tetragonal SnGeSi14 (space group P-42m)
functional: PBE
remark: without LO-TO splitting
highest phonon wavenumber at q = 0 (without LO–TO splitting): 483 cm^-1

orthorhombic CdPb3STe3 (space group Pmm2)
functional: PET-MAD-S 1.6 (machine-learned potential)
remark: without LO-TO splitting
highest phonon wavenumber at q = 0 (without LO–TO splitting): 207 cm^-1

orthorhombic TiVSiGe (space group Pmm2)
functional: SevenNet-l3i5 (machine-learned potential)
remark: doubtful: it relaxed to a cell whose proportions differ from the given one's by over 8%; without LO-TO splitting
highest phonon wavenumber at q = 0 (without LO–TO splitting): 393 cm^-1

stannite Cu2HgGeS4 (space group I-42m), +0.75% (001) biaxial strain
functional: r2SCAN
remark: without LO-TO splitting
highest phonon wavenumber at q = 0 (without LO–TO splitting): 369 cm^-1

orthorhombic Al2AsSb (space group Pmn21), lattice fixed to that of Ga2AsSb
functional: r2SCAN
remark: without LO-TO splitting
highest phonon wavenumber at q = 0 (without LO–TO splitting): 373 cm^-1

rhombohedral Li2ZrTeO6 (space group R3), +1.6% biaxial strain parallel to (0001), zero out-of-plane strain
functional: PBE
remark: without LO-TO splitting
highest phonon wavenumber at q = 0 (without LO–TO splitting): 750 cm^-1

orthorhombic SrCuOSe (space group Cmcm)
functional: MACE-MPA-0 (machine-learned potential)
remark: without LO-TO splitting
highest phonon wavenumber at q = 0 (without LO–TO splitting): 477 cm^-1

tetragonal ZrHfO4 (space group P4/mmm), at a pressure of 5 GPa
functional: MACE-MPA-0 (machine-learned potential)
remark: without LO-TO splitting
highest phonon wavenumber at q = 0 (without LO–TO splitting): 678 cm^-1

monoclinic Sn4SSeTe2 (space group P2/m)
functional: PBE
remark: without LO-TO splitting
highest phonon wavenumber at q = 0 (without LO–TO splitting): 144 cm^-1

hexagonal BAs (boron arsenide) (space group P-6m2)
functional: LDA
remark: without LO-TO splitting
highest phonon wavenumber at q = 0 (without LO–TO splitting): 839 cm^-1
experimental value: BAs (zinc blende, F-43m): highest zone-centre phonon = 698 cm⁻¹ (single crystal, 294 K, Raman spectroscopy)

rhombohedral MgHgS2 (space group R3m), -2.4% [11-20] uniaxial strain
functional: PET-MAD-S 1.6 (machine-learned potential)
remark: without LO-TO splitting
highest phonon wavenumber at q = 0 (without LO–TO splitting): 334 cm^-1

tetragonal InGa4P5 (space group I-4)
functional: PBEsol
remark: without LO-TO splitting
highest phonon wavenumber at q = 0 (without LO–TO splitting): 375 cm^-1